Crystal & Symmetry & Theory & Result & measured \\
\hline
InBa$_{3}$As$_{3}$(102) slab & Pnma, no. 62 & r²SCAN+rVV10 & surface energy γ 0.61 J m-2 & - \\
SnPd$_{2}$BaAs & P2$_{1}$/m, no. 11 & r2SCAN & formation energy -0.80 eV atom⁻¹ & - \\
Y3InO6 & Ia-3 & r²SCAN0 & calculated E$_{g}$^dir 5.17 eV; density 5.55 g/cc; energy above the convex hull of competing phases 29 meV/atom & Y1.5In0.5O3 (alloy, Ia-3): band gap 4.7 eV (film, UV-vis transmission) \\
Ta$_{2}$ZnPb$_{3}$O$_{9}$ & Cm, no. 8 & G0W0 with spin-orbit coupling & calculated E$_{gap}$ 3.95 eV & - \\
chalcopyrite ZnSiP2 & I-42d & G0W0 from r²SCAN & N$_{v}$*K* (electrons, G_0W_0) 1.4; G₀W₀ conduction-band effective mass in the light-mass direction 0.29 m_e; m$_{e}$* (G0W0, heaviest direction) 0.76 m_e; assured Fermi surface complexity factor for electrons from G0W0 1.2; assured electron DOS mass m$_{de}$ from one-shot GW 0.42 m_e & - \\
ZrHf$_{3}$O$_{8}$ & I$\bar{4}$2m, no. 121 & r2SCAN & density 9.37 g/cc; energy above the convex hull of competing phases 43 meV/atom; cohesive energy E$_{c}$ 7.70 eV atom⁻¹ & - \\
Hg$_{2}$GeSe$_{4}$ & I$\bar{4}$, no. 82 & strained cells' stresses (r²SCAN+rVV10) & longitudinal modulus used as AMSET input 61 GPa & - \\
GaBa$_{2}$GeP & P2$_{1}$/m, no. 11 & HSE06 & calculated E$_{gap}$ 0.40 eV & - \\